Computed values

Task: estimate the SCAN result for tetragonal CdCuSe4Ti (I-4).
Answer: N(E) within ~0.2 eV of EF 0.733 states/eV per atom

Task: estimate the PBEsol result for monoclinic SSc6Te2 (C2/m).
Answer: N(E) within ~0.2 eV of EF 0.796 states/eV per atom

Task: estimate the r2SCAN result for tetragonal Ge2NiPd2Pt (P-4m2) (in the unit cell of Pd2CoNiGe2).
Answer: N(E) within ~0.2 eV of EF 0.165 states/eV per atom

Task: estimate the PBEsol result for monoclinic nickel digermanide (C2/m) (-1.5% uniaxial strain parallel to [100]).
Answer: N(E) within ~0.2 eV of EF 0.331 states/eV per atom, strain energy Es 1.489 meV atom⁻¹ and σ_uniaxial (tensile > 0) -2.047 GPa

Task: estimate the rev-vdW-DF2 result for rock-salt hafnium nitride (Fm-3m).
Answer: N(E) within ~0.2 eV of EF 0.294 states/eV per atom, Fermi-surface average of vF 11.26 10⁵ m/s, polycrystalline shear modulus in the Voigt-Reuss-Hill approximation 159.7 GPa, VRH Young's modulus 402.6 GPa, elastic stiffness constant C11 626.9 GPa and elastic stiffness constant C12 107.2 GPa
Experimentally, HfN (Fm-3m) has a shear modulus of 141 GPa (isotropic average), a Young's modulus of 464 GPa (NaCl type), a C11 of 679 GPa (295 K, neutron scattering) and a C12 of 119 GPa (rock salt).

Q: What does LDA give for orthorhombic C2FeSc (Amm2) (biaxially strained by +1.6% in the (001) plane)?
A: The N(E) within ~0.2 eV of EF is 0.616 states/eV per atom, the Fermi-surface average of vF is 2.249 10⁵ m/s, the spin polarisation in the vicinity of the Fermi level is -21.90 %, the maximum local spin moment is 0.625 μ_B, the MAE per atom (> 0 for easy axis) is -0.001 meV atom⁻¹ and the magneto-crystalline anisotropy energy (MAE) per volume (positive values favour an easy axis) is -0.014 MJ/m³.

Task: estimate the HSE06 result for orthorhombic AgAu3La4 (Pmm2).
Answer: N(E) within ~0.2 eV of EF 0.567 states/eV per atom

Q: What does r2SCAN give for Ti2MnRh2CuGa2 (P-4m2)?
A: The N(E) within ~0.2 eV of EF is 0.315 states/eV per atom, the polycrystalline shear modulus in the Voigt-Reuss-Hill approximation is 88.71 GPa, the VRH Young's modulus is 231.3 GPa, the elastic stiffness constant C11 is 326.6 GPa, the elastic stiffness constant C12 is 109.7 GPa and the elastic stiffness constant C13 is 156.1 GPa.

Q: What does HISS give for cubic MoNbTaW (F-43m) (+1.5% uniaxial strain parallel to [001])?
A: The N(E) within ~0.2 eV of EF is 0.636 states/eV per atom, the Fermi-surface average of vF is 7.424 10⁵ m/s, the strain energy Es is 1.389 meV atom⁻¹ and the σ_uniaxial (tensile > 0) is 2.693 GPa.

Task: estimate the r2SCAN+SOC result for rhombohedral O2SiV (R-3m).
Answer: N(E) within ~0.2 eV of EF 0.619 states/eV per atom

Task: estimate the LDA result for RbPtF6 (R-3m).
Answer: N(E) within ~0.2 eV of EF 1.423 states/eV per atom

Task: estimate the HSE06+D3(BJ) result for A7 phosphorus (R-3m) (uniaxial [1-100] strain of +1%, laterally clamped).
Answer: N(E) within ~0.2 eV of EF 0.097 states/eV per atom

Task: estimate the PBEsol+SOC result for Ca2Rh3Zn (R-3m).
Answer: N(E) within ~0.2 eV of EF 0.834 states/eV per atom

Q: What does r2SCAN+rVV10 give for Ir5Pt (P4/mmm)?
A: The N(E) within ~0.2 eV of EF is 0.975 states/eV per atom.

Task: estimate the PBEsol result for cubic AuMn4Tb (F-43m) (remark: not the ground state).
Answer: N(E) within ~0.2 eV of EF 2.554 states/eV per atom, spin polarisation in the vicinity of the Fermi level -23.25 % and maximum local spin moment 5.955 μ_B

Task: estimate the BLYP result for orthorhombic AlCu3Pt2TaTi (Pmm2) (-3% (001) biaxial strain, out-of-plane dimension fixed).
Answer: N(E) within ~0.2 eV of EF 0.622 states/eV per atom

Task: estimate the PBEsol result for Rb2NbCl6 (Fm-3m) (on the lattice of Rb2NbBr6).
Answer: N(E) within ~0.2 eV of EF 1.301 states/eV per atom, polycrystalline shear modulus in the Voigt-Reuss-Hill approximation 2.93 GPa, VRH Young's modulus 7.02 GPa, elastic stiffness constant C11 7.97 GPa, elastic stiffness constant C12 1.87 GPa and elastic stiffness constant C44 2.84 GPa

Q: What does LDA give for orthorhombic Ba2Ga3Ge (Imm2) (in the unit cell of Ba2Si3Ge)?
A: The N(E) within ~0.2 eV of EF is 0.618 states/eV per atom.

Task: estimate the MS-B86bl result for hexagonal AuBa4Pt2Zn (P-6m2).
Answer: N(E) within ~0.2 eV of EF 0.702 states/eV per atom

Q: What does PBEsol+SOC give for hexagonal Au3CaNi2 (P6/mmm) (in the unit cell of BaAu3Ni2)?
A: The N(E) within ~0.2 eV of EF is 0.725 states/eV per atom, the maximum local spin moment is 0.167 μ_B and the magnitude of the largest atomic orbital magnetic moment is 0.007 μ_B.

Task: estimate the r2SCAN result for rhombohedral AgPt (R-3m).
Answer: N(E) within ~0.2 eV of EF 0.618 states/eV per atom and Fermi-surface average of vF 5.850 10⁵ m/s

Task: estimate the AM05 result for orthorhombic Al4Cu2Ir (Cmmm) (P = 1.5 GPa).
Answer: N(E) within ~0.2 eV of EF 0.246 states/eV per atom

Task: estimate the vdW-DF-cx result for TiWCo5Pt (Pmm2).
Answer: N(E) within ~0.2 eV of EF 0.900 states/eV per atom

Task: estimate the rMS-RPBEl result for rhombohedral Al4Ni2PtTi (R3m).
Answer: N(E) within ~0.2 eV of EF 0.636 states/eV per atom

Task: estimate the r2SCAN result for tetragonal Pd2Sn2Y (I4/mmm) (in the unit cell of YPd2Ge2).
Answer: N(E) within ~0.2 eV of EF 0.403 states/eV per atom

Task: estimate the HSE06 result for rock-salt cadmium telluride (Fm-3m) (biaxially strained by +1.5% in the (111) plane).
Answer: N(E) within ~0.2 eV of EF 0.310 states/eV per atom, Fermi-surface average of vF 5.192 10⁵ m/s, strain energy Es 1.916 meV atom⁻¹ and avg. in-plane stress (+ = tension) 1.182 GPa

Task: estimate the AM05 result for tetragonal Au2LaLi2 (I4/mmm) (biaxially strained by +1.6% in the (001) plane).
Answer: N(E) within ~0.2 eV of EF 0.465 states/eV per atom, strain energy Es 3.072 meV atom⁻¹ and avg. in-plane stress (+ = tension) 1.528 GPa

Q: What does PBEsol give for rhombohedral AuBiSr (R3m)?
A: The N(E) within ~0.2 eV of EF is 0.199 states/eV per atom and the total-energy difference E − E_P-6m2 is -7.11 meV atom⁻¹.

Q: What does GAM give for Hf4N (Cmce)?
A: The N(E) within ~0.2 eV of EF is 0.518 states/eV per atom.

Q: What does r2SCAN give for tetragonal CoInNi2 (P4/mmm)?
A: The N(E) within ~0.2 eV of EF is 0.799 states/eV per atom, the Fermi-surface average of vF is 3.451 10⁵ m/s, the spin polarisation in the vicinity of the Fermi level is -49.31 % and the maximum local spin moment is 2.084 μ_B.

Q: What does TPSS give for Ni2CuSn (P4/mmm)?
A: The N(E) within ~0.2 eV of EF is 0.544 states/eV per atom and the Fermi-surface average of vF is 4.672 10⁵ m/s.

Task: estimate the r2SCAN result for Gd2C (R-3m).
Answer: N(E) within ~0.2 eV of EF 0.419 states/eV per atom, Fermi-surface average of vF 3.428 10⁵ m/s, spin polarisation in the vicinity of the Fermi level 5.41 % and maximum local spin moment 7.176 μ_B